First-principles data

At the DFT-HSE06 level, sulvanite Cu3NbTe4 (P-43m) shows a computed lowest direct bandgap of 2.04 eV.

At the DFT-r2SCAN level, Eu₃S₂F₄ (I4/mmm) shows a largest atomic magnetic moment of 6.40 μ_B, a volume magnetization μ0M of 1.44 T, a magnitude of the spin polarization at the Fermi level of 100 % and an energy change from FM to the most stable non-FM ordering of 6 meV per magnetic atom.

At the DFT-PBE level, RhPd₈As (C2/m) shows a net magnetic moment μ of 0.00 μ_B/atom.

According to DFT-PBE, TlIn₃Cl₄ (Pm-3m) has a formation energy of -0.89 eV atom⁻¹.

As measured, Ba3P14 (P21/c) has a volume of 24.94 Å³/atom (diffraction). According to r2SCAN+rVV10, Ba₃P₁₄ (P-1) has a mean atomic volume of 25.9 A^3/atom.

At the r2SCAN+rVV10 level, MnCrTe₂Br (Pnma) shows a formation energy of -0.67 eV atom⁻¹.

According to DFT-PBE, LaNi2Al5 (Immm) has a mean atomic volume of 17.3 A^3/atom.

According to r2SCAN+rVV10, FeCrF6 (P42nm) has a net magnetic moment μ of 0.25 μ_B/atom.

According to DFT-HSE06, Cs3Sb7 (P63mc) has a computed lowest direct bandgap of 1.75 eV.

At the DFT-r2SCAN level, CaNi₅ (P6/mmm) shows a largest atomic magnetic moment of 0.62 μ_B, a volume magnetization μ0M of 0.37 T and a magnitude of the spin polarization at the Fermi level of 69 %.

At the DFT-HSE06 level, LiTaSiO5 (Cc) shows a computed E_gap of 5.53 eV.

According to DFT-r2SCAN, BaAu₄Ga₄ (P4/mbm) (nonmagnetic calculation) has a mean atomic volume of 21.7 A^3/atom.

At the r2SCAN+rVV10 level, Rb₂TcI₆ (P2₁/c) shows a largest atomic magnetic moment of 2.37 μ_B, a volume magnetization μ0M of 0.00 T and an energy change from FM to the most stable non-FM ordering of -11 meV per magnetic atom.

At the DFT-r2SCAN level, alpha-Mn₂SiO₄ shows a computed E_gap of 2.27 eV.

At the r2SCAN+U level, RbFeF₄ (Pbcm) shows a net magnetic moment μ of 0.00 μ_B/atom.

According to DFT-r2SCAN, VNi₃Sb₄ (P6₃/mmc) has a ρ of 8.21 g/cc, an energy relative to competing phases of 45 meV/atom, a crystal binding energy relative to isolated atoms of 3.82 eV atom⁻¹ and a D(EF) of 0.45 per eV per atom.

According to DFT-HSE06, LiMnFeO3 (C2221) has a computed lowest direct bandgap of 3.02 eV and a ρ of 3.91 g/cc.

At the r2SCAN+rVV10 level, Li₅PS (P6₃/mmc) shows a net magnetic moment μ of 0.00 μ_B/atom.

According to TASK, Ag₅Re₃O₁₂ (P321) has a computed E_gap of 1.01 eV.

At the r2SCANh level, LiAsO₃ (P-31m) shows a computed E_gap of 5.52 eV.

At the r2SCAN+rVV10 level, CsCuCdSe₂ (Cccm) shows a formation energy of -0.82 eV atom⁻¹.

According to r2SCAN+rVV10, FeOBr (Pmmn) has a largest atomic magnetic moment of 3.70 μ_B, a volume magnetization μ0M of 0.00 T and an energy change from FM to the most stable non-FM ordering of -177 meV per magnetic atom.

According to DFT-r2SCAN, C14 Laves phase NbFe₂ (P6₃/mmc) has a largest atomic magnetic moment of 2.61 μ_B, a volume magnetization μ0M of 1.26 T, a magnitude of the spin polarization at the Fermi level of 44 % and an energy change from FM to the most stable non-FM ordering of 25 meV per magnetic atom.

At the DFT-r2SCAN level, YPdSi (Pnma) shows a formation energy of -1.03 eV atom⁻¹.